First-principles data

Ge₅SiN₈ (R-3m, no. 166) by MACE-MPA-0+D3(BJ) (machine-learned potential) => shear modulus (Hill average) 171.5 GPa, Young's modulus (Hill average) 407.7 GPa, elastic constant C11 472.9 GPa, elastic constant C12 99.56 GPa, elastic constant C13 76.17 GPa, elastic constant C33 516.5 GPa
MoCrAs₄ (P2, no. 3) by PET-OMat-S (machine-learned potential) => shear modulus (Hill average) 60.34 GPa, Young's modulus (Hill average) 154.1 GPa, highest zone-centre vibration of the computed cell 296.9 cm⁻¹, Poisson's ratio (Hill average) 0.277, longitudinal speed of sound in a polycrystal 5.382 km/s, transverse speed of sound in a polycrystal 2.989 km/s
PbO (P4/nmm, no. 129) by rVV10 => shear modulus (Hill average) 12.48 GPa, Young's modulus (Hill average) 33.17 GPa, elastic constant C11 66.54 GPa, elastic constant C12 64.89 GPa, elastic constant C13 19.39 GPa
Fe₅Mn₃Pt₂ (R-3m, no. 166) by PET-OMat-S (machine-learned potential) => shear modulus (Hill average) 32.40 GPa, Young's modulus (Hill average) 88.25 GPa, elastic constant C11 231.6 GPa, elastic constant C12 103.9 GPa, elastic constant C13 25.80 GPa, elastic constant C33 202.3 GPa
wurtzite ZnTe by DFT-PBEsol => shear modulus (Hill average) 23.97 GPa, Young's modulus (Hill average) 62.09 GPa, elastic constant C11 84.88 GPa, elastic constant C12 37.37 GPa, elastic constant C13 27.31 GPa [measured: ZnTe (F-43m): shear modulus 23.5 GPa, Young's modulus 61.1 GPa]
TiCrC₂ (P4/mmm, no. 123) by PET-OMat-S (machine-learned potential) => shear modulus (Hill average) 150.5 GPa, Young's modulus (Hill average) 366.9 GPa, elastic constant C11 405.6 GPa, elastic constant C12 163.9 GPa, elastic constant C13 86.27 GPa, elastic constant C33 476.4 GPa
MgCuP (Pnma, no. 62) by MACE-MPA-0 (machine-learned potential) => shear modulus (Hill average) 43.76 GPa, Young's modulus (Hill average) 114.4 GPa, Poisson's ratio (Hill average) 0.307, longitudinal speed of sound in a polycrystal 5.996 km/s, transverse speed of sound in a polycrystal 3.165 km/s, elastic Debye temperature 426.6 K
Ti₂VCN₂ (P3m1, no. 156) by PET-OMAD-S (machine-learned potential) => shear modulus (Hill average) 166.7 GPa, Young's modulus (Hill average) 416.4 GPa, elastic constant C11 492.6 GPa, elastic constant C12 157.3 GPa, elastic constant C13 185.3 GPa, elastic constant C33 447.8 GPa
wurtzite AlN (P6₃mc, no. 186) by DFT-PBEsol => shear modulus (Hill average) 119.3 GPa, Young's modulus (Hill average) 298.9 GPa, energy relative to the zinc blende structure -21.70 meV/atom, Poisson's ratio (Hill average) 0.253, Vickers hardness (empirical estimate) 18.01 GPa [measured: shear modulus 126 GPa (ceramic, hot-pressed), Young's modulus 340 GPa (98% AlN ceramic), Poisson's ratio 0.25 (ceramic, hot-pressed), Knoop hardness 1230 kgf/mm² (100 g load)]
zinc-blende ZnSe (F-43m, no. 216) by DFT (LDA) => shear modulus (Hill average) 24.92 GPa, Young's modulus (Hill average) 66.66 GPa, elastic constant C11 88.87 GPa, elastic constant C12 58.11 GPa, elastic constant C44 34.44 GPa [measured: shear modulus 29.1 GPa, Young's modulus 69 GPa, C11 81 GPa (298 K), C12 49.8 GPa (298 K), C44 40.6 GPa (298 K)]
FePt₂Pd (Pmmm, no. 47) by EAM (force field) => shear modulus (Hill average) 66.55 GPa, Young's modulus (Hill average) 183.7 GPa, Poisson's ratio (Hill average) 0.380, longitudinal speed of sound in a polycrystal 4.551 km/s, transverse speed of sound in a polycrystal 2.002 km/s, elastic Debye temperature 280.4 K
MgZnSi₂O₆ (R3, no. 146) by MACE-MPA-0+D3(BJ) (machine-learned potential) => shear modulus (Hill average) 99.43 GPa, Young's modulus (Hill average) 255.3 GPa, elastic constant C11 415.3 GPa, elastic constant C12 151.0 GPa, elastic constant C13 87.03 GPa, elastic constant C33 320.8 GPa
SnSi5Ge6 (P3m1) by PET-OMat-S (machine-learned potential) => shear modulus (Hill average) 45.55 GPa, Young's modulus (Hill average) 111.0 GPa, elastic constant C11 131.9 GPa, elastic constant C12 34.64 GPa, elastic constant C13 28.51 GPa, elastic constant C33 144.7 GPa
Ba₂LaPO₆ (Fm-3m, no. 225) by SevenNet-0 (machine-learned potential) => shear modulus (Hill average) 57.53 GPa, Young's modulus (Hill average) 152.0 GPa, Poisson's ratio (Hill average) 0.321, longitudinal speed of sound in a polycrystal 5.905 km/s, transverse speed of sound in a polycrystal 3.034 km/s, elastic Debye temperature 416.2 K
Nb2WMoS8 (Pmm2) by PBE+D3(BJ) => shear modulus (Hill average) 34.28 GPa, Young's modulus (Hill average) 85.55 GPa
NbWCo₆ (P-6m2, no. 187) by MACE-MPA-0 (machine-learned potential) => shear modulus (Hill average) 111.8 GPa, Young's modulus (Hill average) 291.8 GPa, elastic constant C11 418.6 GPa, elastic constant C12 169.7 GPa, elastic constant C13 154.7 GPa, elastic constant C33 448.9 GPa
S (P3221) by DFT-PBE => shear modulus (Hill average) 3.70 GPa, Young's modulus (Hill average) 9.27 GPa, elastic constant C11 1.72 GPa, elastic constant C12 0.61 GPa, elastic constant C13 1.03 GPa [measured: S (Fddd): Young's modulus 19.5 GPa; S (amorphous, glassy): shear modulus 2.1 GPa (273 K)]
full-Heusler Co₂CrGa by MACE-MPA-0 (machine-learned potential) => shear modulus (Hill average) 64.93 GPa, Young's modulus (Hill average) 173.1 GPa, elastic constant C11 200.9 GPa, elastic constant C12 158.5 GPa, elastic constant C44 131.1 GPa, Poisson's ratio (Hill average) 0.333
Cu₂OSe (P-4m2, no. 115) by MACE-MPA-0 (machine-learned potential) => shear modulus (Hill average) 9.17 GPa, Young's modulus (Hill average) 26.46 GPa, elastic constant C11 100.5 GPa, elastic constant C12 49.90 GPa, elastic constant C13 64.45 GPa, elastic constant C33 147.8 GPa
CdCrTe₂ (R3m, no. 160) by PET-OMat-S (machine-learned potential) => shear modulus (Hill average) 7.97 GPa, Young's modulus (Hill average) 22.34 GPa, elastic constant C11 52.93 GPa, elastic constant C12 33.36 GPa, elastic constant C13 29.95 GPa, elastic constant C33 50.56 GPa
hexagonal GaP by DFT (LDA) => shear modulus (Hill average) 55.78 GPa, Young's modulus (Hill average) 138.6 GPa, elastic constant C11 171.3 GPa, elastic constant C12 56.63 GPa, elastic constant C13 37.78 GPa [measured: GaP (F-43m): shear modulus 55.3 GPa (isotropic average of measured elastic constants); GaP (zincblende, F-43m): Young's modulus 142.9 GPa (isotropic polycrystal average)]
Ag4PdNiSn2 (Pm) by SevenNet-0 (machine-learned potential) => shear modulus (Hill average) 11.49 GPa, Young's modulus (Hill average) 33.13 GPa, Poisson's ratio (Hill average) 0.442, longitudinal speed of sound in a polycrystal 3.349 km/s, transverse speed of sound in a polycrystal 1.083 km/s, elastic Debye temperature 140.9 K
ZrTaGe₂Si₂ (C2, no. 5) by MACE-MPA-0 (machine-learned potential) => shear modulus (Hill average) 106.7 GPa, Young's modulus (Hill average) 264.8 GPa, Poisson's ratio (Hill average) 0.241, longitudinal speed of sound in a polycrystal 6.217 km/s, transverse speed of sound in a polycrystal 3.630 km/s, elastic Debye temperature 473.8 K
TaNb₂C₃ (P-3m1, no. 164) by MACE-MPA-0 (machine-learned potential) => shear modulus (Hill average) 190.8 GPa, Young's modulus (Hill average) 484.0 GPa, elastic constant C11 592.1 GPa, elastic constant C12 209.1 GPa, elastic constant C13 245.4 GPa, elastic constant C33 554.1 GPa